[DFT (r2SCAN)] CaNiPd6 (space group Fm-3m): largest atomic moment = 1.26 μB, magnetisation = 0.00 T, size of the spin polarisation at Fermi level = 0.00 %, lead of parallel spins over the best other order = -71 meV per magnetic atom
[DFT (r2SCAN)] NbFe4Al8 (space group I4/mmm): largest atomic moment = 1.90 μB, magnetisation = 0.44 T, size of the spin polarisation at Fermi level = 5 %, lead of parallel spins over the best other order = 20 meV per magnetic atom
[r2SCAN+rVV10] CoInIrS4 (space group P4122): largest atomic moment = 2.29 μB, magnetisation = 0.00 T, lead of parallel spins over the best other order = -25 meV per magnetic atom
[DFT (r2SCAN)] Mn2AlGe2 (space group C2/m): largest atomic moment = 3.39 μB, magnetisation = 0.00 T, size of the spin polarisation at Fermi level = 0.00 %
[DFT (r2SCAN)] Sm4EuNi3C (space group P21/m) (remark: 4f moments left out; the magnetic order is undecided): largest atomic moment = 6.76 μB, magnetisation = 0.00 T, size of the spin polarisation at Fermi level = 0.00 %, lead of parallel spins over the best other order = -1 meV per magnetic atom
[hybrid DFT (HSE06)] LiNbO3-type FeScO3: largest atomic moment = 3.94 μB, magnetisation = 0.00 T, lead of parallel spins over the best other order = -155 meV per magnetic atom [measured: ordered moment 3.71 μB (for Fe, 5 K, neutron powder diffraction)]
[hybrid DFT (HSE06)] Hg2W9O27 (space group P-62m): largest atomic moment = 0.17 μB, magnetisation = 0.02 T
[DFT (r2SCAN)] Gd2NbO5 (space group C2/m): largest atomic moment = 6.87 μB, magnetisation = 0.00 T, lead of parallel spins over the best other order = -3 meV per magnetic atom